1. SnSe$_{2}$ [Pbcn]: DFT-LDA volume per atom 25.4 Å³ per atom; vs observed: SnSe2 (P-3m1): volume = 25.73 Å³/atom (diffraction)
2. InGaSSe2 [Cc]: DFT (PBEsol) volume per atom 25.5 Å³ per atom
3. MoHfS$_{4}$ [R3m]: r2SCAN+D3(BJ) volume per atom 19.8 Å³ per atom
4. Ga$_{2}$MgSiP$_{4}$ [I$\bar{4}$2m]: PET-OMat-S+D3(BJ) (machine-learned potential) volume per atom 20.4 Å³ per atom
5. TiIrRhIn [I-4m2], +1% biaxial strain in the (001) plane: optB88-vdW volume per atom 16.2 Å³ per atom
6. NbSe$_{2}$ [C2/m]: HSE06+D3(BJ) volume per atom 19.9 Å³ per atom; vs observed: NbSe2 (P-6m2): volume = 22.24 Å³/atom (diffraction)
7. AuSr$_{2}$Sb [I4/mmm]: r2SCAN+D3(BJ)-ATM volume per atom 30.1 Å³ per atom
8. MgCd4Se5 [I-4]: r2SCAN meta-GGA volume per atom 28.3 Å³ per atom